Calculated properties

[PET-OMAD-S (machine-learned potential)] CuGaC [F-43m]: volume = 11.0 Å³ per atom
[DFT (PBEsol)] GeSi2O6 [No. 21], uniaxially strained by +2% along [010]: volume = 14.7 Å³ per atom
[DFT (PBE)] Li3CuB4C4 [No. 10]: volume = 8.1 Å³ per atom
[DFT (PBE)] ordered Ge0.25Si0.75 [No. 156], under biaxial strain of -2.4% in the (0001) plane: volume = 20.3 Å³ per atom
[PET-MAD-S 1.6 (machine-learned potential)] Hf3NbC4 [No. 221]: volume = 12.1 Å³ per atom
[MACE-MPA-0 (machine-learned potential)] Pd2IrNiGe2 [No. 187]: volume = 14.3 Å³ per atom
[PET-OMAD-S (machine-learned potential)] NaC8 [No. 70]: volume = 10.7 Å³ per atom
[PET-MAD-S 1.6 (machine-learned potential)] K2PtSi2 [No. 164]: volume = 37.7 Å³ per atom
[SevenNet-l3i5+D3(BJ) (machine-learned potential)] SiZr2GeO8 [Pmm2], at 0.5 GPa: volume = 10.5 Å³ per atom
[r2SCAN meta-GGA] MgIn2HfO6 [No. 164]: volume = 12.7 Å³ per atom
[r2SCAN meta-GGA] ordered PtGe0.25Si0.75 [No. 4]: volume = 15.5 Å³ per atom
[PET-OMat-S (machine-learned potential)] PtPdNi2Si4 [Pm], -1.2% biaxial strain in the (010) plane: volume = 13.6 Å³ per atom
[DFT (PBEsol)] ordered Zr0.5Ti0.5N [No. 123], under biaxial strain of -0.8% in the (001) plane: volume = 10.6 Å³ per atom
[DFT (PBE)] Cd3SSeTe [No. 156]: volume = 30.3 Å³ per atom
[vdW-DF2] Li2PdAl [No. 216]: volume = 15.3 Å³ per atom; vs lab value: volume 13.72 Å³/atom (diffraction)
[GFN1-xTB (tight binding)] 4H-SiC [P63mc], at 12 GPa: volume = 10.7 Å³ per atom; vs lab value: SiC (R3m) at ambient pressure: volume 10.34 Å³/atom (diffraction)